La2Ni5C3 (P4/mbm): calculated and measured properties

Volume: lab: 13.98 Å³/atom (diffraction) | calculated: DFT (PBE) 14.02 Å³/atom; DFT (r2SCAN) 13.77 Å³/atom; r2SCAN+rVV10 13.64 Å³/atom